Calculated properties

r2SCAN meta-GGA run on WMo2C3 in Amm2 finished: heat of formation = -0.22 eV per atom
rev-vdW-DF2 run on Na2CdSbH in P4/mmm finished: density of states N(E) averaged over approximately E_F ± 0.2 eV = 0.170 states/eV per atom
r2SCAN meta-GGA run on hexagonal vanadium diboride finished: ρ_0λ along c = 6.152 10⁻¹⁶ Ω m²
PET-OMAD-S (machine-learned potential) run on Ga2B3P5 in Imm2 finished: compression modulus = 121 GPa
GFN1-xTB (tight binding) run on BeTe (beryllium telluride) in P4_2/mnm finished: ΔE relative to the ZB phase = 102.1 meV atom⁻¹
HSE06+D3 run on 3R-MoS2 in R3m, +2% uniaxial strain along [1-100], other dimensions held (remark: without LO-TO splitting) finished: highest Γ-point phonon frequency = 490 cm-1; vs experimental value: unstrained MoS2 (P63/mmc): highest zone-centre phonon 470 cm⁻¹ (300 K, infrared reflectivity)
r2SCAN-L run on Yb2Ag3RuSi4 in C222 finished: average volume per atom = 18.2 Å^3/atom
r2SCAN meta-GGA run on VTa4HfC6 in P-3m1 finished: calculated E_g = 0.00 eV
HISS+SOC run on Cu3Ni in P6_3/mmc, lattice fixed to that of Cu3Al finished: density of states N(E) averaged over approximately E_F ± 0.2 eV = 0.268 states/eV per atom
r2SCAN meta-GGA run on CuSnTe2 in R-3m finished: density of states N(E) averaged over approximately E_F ± 0.2 eV = 0.330 states/eV per atom, average band velocity magnitude at E_F = 8.036 10⁵ m/s, polarization-averaged intraband plasma energy = 4.955 eV, intraband plasma frequency ω_p (E ∥ ab) = 4.830 eV, intraband plasma frequency ω_p (E ∥ c) = 5.194 eV, direction-averaged resistivity scaling figure of merit (ρ_0λ) = 19.08 10⁻¹⁶ Ω m²
SevenNet-0 (machine-learned potential) run on In2CuO4 in P4/ncc (remark: not the ground state; without LO-TO splitting) finished: highest Γ-point phonon frequency = 534 cm-1
BEEF-vdW run on Cs2Rb2BeP2 in R-3m finished: harmonic mean of the directional hole effective masses = 1.655 m_e, Voigt–Reuss–Hill shear modulus = 5.69 GPa, Young's modulus (Voigt–Reuss–Hill average) = 15.01 GPa, elastic stiffness coefficient c11 = 23.38 GPa, elastic stiffness coefficient c12 = 10.13 GPa, elastic stiffness coefficient c13 = 7.17 GPa
r2SCAN meta-GGA run on WS3 (tungsten(VI) sulfide) in P2_1/c finished: calculated E_g = 1.10 eV
HISS run on ZrTa2GaC2 in P6_3mc finished: calculated E_g = 0.00 eV
DFT-LDA run on ZnTl2Cl2 in I4/mmm, lattice fixed to that of HgTl2Cl2 finished: calculated E_g = 2.14 eV
r2SCAN meta-GGA run on TiRuAs in P-62m finished: ρ = 8.316 g/cm³, mean nearest-neighbour distance = 2.529 Å, lattice parameter a = 6.407 Å, lattice parameter c = 3.772 Å, ⟨d⟩ from the Ru site to its 4 NNs = 2.461 Å